compound & space group & system & functional & remark & result & expt. \\
\hline
MgZn3O4 & P-4m2 & - & rigid-ion Morse (force field) & - & average volume per atom 11.8 Å^3/atom & - \\
tetragonal ordered SrZr$_{0.5}$Ti$_{0.5}$N$_{2}$ & P4mm, no. 99 & lattice fixed to that of Ba$_{2}$ZrTiN$_{4}$ & DFT-PBEsol & - & computed E$_{gap}$ 0.87 eV & - \\
triclinic ordered Mg$_{0.5}$Zn$_{0.5}$Se$_{0.5}$S$_{0.5}$ & P1, no. 1 & biaxially strained by -2.4% in the (001) plane & DFT (LDA) & - & E$_{strain}$ 6.698 meV/atom; mean in-plane stress (negative in compression) -2.147 GPa & - \\
stannite Cu$_{2}$HgGeTe$_{4}$ & I$\bar{4}$2m, no. 121 & - & PBE0 & - & average volume per atom 28.7 Å^3/atom & - \\
tetragonal MgCeSn & I4/mmm, no. 139 & - & WC & - & computed E$_{gap}$ 0.00 eV & - \\
trigonal ordered MgS$_{0.5}$Te$_{0.5}$ & P3m1, no. 156 & pressurized to 1 GPa & PET-OMAD-S (machine-learned potential) & - & mean phonon thermal conductivity κ$_{ph}$ at a temperature of 300 K 7.062 W/m-K; lattice thermal conductivity κ$_{⊥}$ (normal to c) at room temperature 7.625 W/m-K; c-axis lattice thermal conductivity at room temperature 5.937 W/m-K; isotopically pure lattice thermal conductivity κ$_{pure}$ at room temperature, averaged over x, y and z 7.260 W/m-K & - \\
monoclinic HfNbTi$_{2}$N$_{2}$ & Pm, no. 6 & - & PET-MAD-S 1.6 (machine-learned potential) & - & formation energy -1.35 eV per atom & - \\
Heusler TaCo$_{2}$Ga & - & biaxially strained by -1.2% in the (001) plane & PET-OMat-S (machine-learned potential) & - & average volume per atom 13.1 Å^3/atom & unstrained TaCo2Ga (Fm-3m): volume = 12.99 Å³/atom (diffraction) \\
trigonal SrZrP$_{2}$O$_{8}$ & P$\bar{3}$, no. 147 & - & HISS+SOC & - & computed E$_{gap}$ 6.46 eV & - \\
TaNiCo & P63/mmc & - & hybrid DFT (HSE06) & doubtful: a missing or small moment may come from starting with too little spin, or none & density of states N(E) averaged over approximately E$_{F}$ ± 0.2 eV 0.382 states/eV per atom & - \\
orthorhombic Pb$_{2}$AlTaO$_{6}$ & Pmm2, no. 25 & - & DFT-PBEsol & - & formation energy -2.31 eV per atom & - \\
rhombohedral BaPdZnIn & R3m, no. 160 & - & TM & doubtful: it includes the strain energy of another functional's geometry & formation energy -0.40 eV per atom & - \\